HSEsol predicts that Cu2SiSe3 (Cc) has a magnetic moment of 0.0 μB per atom.

r2SCAN predicts that Hf8MnPd3 (P4/mmm) has a density of 12.83 g/cm³, an energy above competing phases of 30 meV/atom, a cohesive energy of 5.91 eV/atom and a states at Fermi level of 0.69 per eV per atom.

PBE gives BeAlVO4 (C2/m) a magnetic moment of 0.0 μB per atom.

r2SCAN gives Ba3Ti2O7 (C2) a magnetic moment of 0.0 μB per atom.

HSE06 predicts that Li3CuSiSe4 (P-43m) has a magnetic moment of 0.0 μB per atom.

HSE06 gives Pb2CdO2Br2 (C2/m) a theoretical band gap of 3.1 eV.

r2SCAN predicts that La3HgN (Imma) has a magnetic moment of 0.0 μB per atom.

r²SCAN+rVV10 gives tetragonal chalcocite (cuprous sulfide) a volume of 14 Å³ per atom. Measurements on it find a volume of 15.02 Å³/atom (diffraction).

r²SCAN+D3 gives La2AuI2 (R-3m) a magnetic moment of 0.2 μB per atom.

PBE gives Ca3Ni13B2 (P6/mmm) a magnetic moment of 0.2 μB per atom.

r2SCAN predicts that K2Li2Mg3H10 (I4/mmm) has a density of 1.51 g/cm³, an energy above competing phases of 9 meV/atom and a cohesive energy of 2.32 eV/atom.

r²SCAN+rVV10 predicts that Cs2Zn3Se4 (Ibam) has a density of 5.12 g/cm³, an energy above competing phases of -42 meV/atom and a cohesive energy of 3.04 eV/atom.

r2SCAN predicts that RhPtBi3Sb (Cm) has a bulk modulus of 42 GPa.

r²SCAN+rVV10 predicts that tantalum orthoborate (I41/a) has a formation energy of -2.8 eV per atom.

r2SCAN predicts that NiCuZn3Sb3 (P3m1) has a theoretical band gap of 0.0 eV.

r2SCAN gives CaPdH2 (P4/mmm) a magnetic moment of 0.0 μB per atom.

PBEsol+DMFT at 600 K predicts that KNaNi2O4 (C2/m) (double counting: following, kelvin: 600) has a magnetic ions' share of the states at the poorer edge of that gap of 0.0 %.

r²SCAN+U gives BaVO3 (P63/mmc) a magnetic moment of 0.0 μB per atom.

r²SCAN+U gives trichromium tetroxide (Immm) a largest atomic moment of 2.72 μB, a magnetisation of 0.00 T, a size of the spin polarisation at Fermi level of 0.0 % and a lead of parallel spins over the best other order of -88 meV per magnetic atom.

HSEsol gives neodymium sesquitelluride (Pnma) a formation energy of -1.7 eV per atom. Experimentally, Nd2Te3 (phase not stated) has a formation enthalpy of -190 kcal/mol (298 K).

DD-r²SCANH gives NiPS (P21/c) a theoretical band gap of 0.7 eV.

PBE predicts that Sr5I2O12 (P1) (spin-restricted) has a volume of 16 Å³ per atom.

DD-r²SCANH with spin-orbit coupling predicts that tungstic oxide (I4/mcm) has an excess of the least direct gap over the band gap by DD-r2SCANH of 0.09 eV.

r²SCAN+U predicts that MnV2O6 (C2) has a density of 2.68 g/cm³ and an energy above competing phases of 56 meV/atom.